{"compound": "CuGaAl", "space_group": "I4mm", "method": "MACE-MPA-0 (machine-learned potential)", "atomic volume [Å³ per atom]": 15.0}
{"compound": "Ba2Zn", "space_group": "C2/m", "method": "hybrid DFT (HSE06)", "atomic volume [Å³ per atom]": 44.6}
{"compound": "AlRh₃", "space_group": "#127", "method": "DFT (PBEsol)", "atomic volume [Å³ per atom]": 13.5}
{"compound": "AlZnMgY", "space_group": "#216", "system": "at a pressure of 1.5 GPa", "method": "DFT (r2SCAN)", "atomic volume [Å³ per atom]": 19.9}
{"compound": "Zn₃Pt₃Mg₂", "space_group": "#38", "method": "vdW-DF2", "remark": "doubtful: this method may have relaxed the cell to another structure than the given one", "atomic volume [Å³ per atom]": 17.4}
{"compound": "NbWGe₂Si₂", "space_group": "#8", "method": "DFT (PBEsol)", "atomic volume [Å³ per atom]": 14.6}
{"compound": "SnVTi₂", "space_group": "#123", "method": "optB86b-vdW", "atomic volume [Å³ per atom]": 16.8}
{"compound": "SrZnAsI", "space_group": "R-3m", "method": "r2SCAN+D3(BJ)", "atomic volume [Å³ per atom]": 29.5}
{"compound": "anatase-type ZrO2", "space_group": "I41/amd", "system": "+2.4% biaxial strain in the (110) plane", "method": "DFT (PBEsol)", "atomic volume [Å³ per atom]": 14.4, "measured": "unstrained ZrO2 (P21/c): volume = 11.72 Å³/atom (diffraction)"}
{"compound": "tetragonal IrV", "system": "under biaxial strain of +1% in the (100) plane", "method": "DFT (PBEsol)", "atomic volume [Å³ per atom]": 13.6, "measured": "unstrained IrV (P4/mmm): volume = 14.00 Å³/atom (diffraction)"}
{"compound": "Ag₂Sc₃Cd", "space_group": "#123", "method": "hybrid DFT (HSE06)", "atomic volume [Å³ per atom]": 20.9}
{"compound": "Rb2PbCd2Se4", "space_group": "C2/m", "system": "+2% uniaxial strain along [010]", "method": "DFT (r2SCAN)", "atomic volume [Å³ per atom]": 31.9}